## In2AsSb (P4/nmm), (100) surface, 8.5 Å film
r²SCAN+D3(BJ) results
computed bandgap energy: 0.00 eV
experiment: InAs0.50Sb0.50 (alloy, zinc blende, F-43m): band gap = 0.11 eV (film, 5 K, magneto-infrared transmission)

## NbIr<sub>2</sub>Cu (100) (I4/mmm, tetragonal), thickness t = 3.9 Å
DFT (PBEsol) results
computed bandgap energy: 0.00 eV